Calculations on Ag5H3F2 (No. 12) with r2SCAN+SOC yield a density of states within about 0.2 eV of the Fermi level of 0.093 states/eV per atom.
Measurements on unstrained CdO (Fm-3m) find a volume of 12.95 Å³/atom (diffraction). Calculations on rock-salt cadmium oxide (under biaxial strain of +1.2% in the (001) plane) with PBEsol yield a volume of 13 Å³ per atom.
Calculations on Li2YSbTe3Se (Pm) with r²SCAN yield a mean distance from Te to its 6 nearest neighbours of 3.104 Å and a mean distance from Se to its 6 nearest neighbours of 2.866 Å.
Calculations on In4SSe (No. 12) ((001) in-plane biaxial strain of +2%, no out-of-plane cell relaxation) with PBEsol (remark: without LO-TO splitting) yield a highest zone-center phonon frequency of 171 cm⁻¹.
With r²SCAN, we obtain for Ba3BeN2O (P4/mmm) a density of 5.333 g/cm³, a mean distance to the nearest neighbour of 2.187 Å, a lattice constant a of 4.054 Å, a lattice constant c of 8.809 Å and a mean distance from the Ba site to its first shell of neighbours of 2.838 Å.
Calculations on W3Mo3SnGe (No. 146) with PET-MAD-S 1.6 (machine-learned potential) (remark: without LO-TO splitting) yield a highest zone-center phonon frequency of 232 cm⁻¹.
Calculations on YAlGa (P-6m2) with PET-OMat-S (machine-learned potential) yield a shear modulus (Hill average) of 43.01 GPa, a Young's modulus (Hill average) of 106.4 GPa, an elastic constant C11 of 155.5 GPa, an elastic constant C12 of 34.01 GPa, an elastic constant C13 of 58.79 GPa and an elastic constant C33 of 60.21 GPa.
With rev-vdW-DF2, we obtain for Ca3SeC3 (No. 187) a formation energy of -0.7 eV per atom.
Calculations on HfInZn (P4/nmm) with r²SCAN yield a resistivity times mean free path, ρλ (along c) of 20.36 10⁻¹⁶ Ω m².
With GFN1-xTB (tight binding), we obtain for Sn3Ge5 (Cm) (+3% biaxial strain in the (001) plane) a volume of 28 Å³ per atom.
Calculations on CdHg2ZnS3Se (Pm) with HSE06 yield a highest zone-centre vibration of the computed cell of 301.9 cm⁻¹ and an energy of mixing from Cd3ZnS3Se and Hg3ZnS3Se in the Pm structure of -0.024 meV/atom.
When LiNbO3 (R3c) is measured, the smallest direct gap is 4.3 eV (single crystal, 298 K, direct transition). With GW (G₀W₀@PBEsol), we obtain for LiNbO3 (lithium niobate) (No. 99) a calculated smallest direct gap of 4.441 eV.
With HISS, we obtain for Au8Mn3Cu (No. 12) a net magnetic moment of 1.1 μB per atom.
With PBEsol, we obtain for RaSrSTe (R3m) (on the lattice of BaSrSTe) (remark: without LO-TO splitting) a highest zone-center phonon frequency of 186 cm⁻¹.
With r²SCAN, we obtain for K2HgCl4 (C2/m) a mean distance from Cl to its nearest neighbour of 2.675 Å.
With r²SCAN, we obtain for MgCd2Se3 (No. 36) a highest zone-centre vibration of the computed cell of 280.1 cm⁻¹.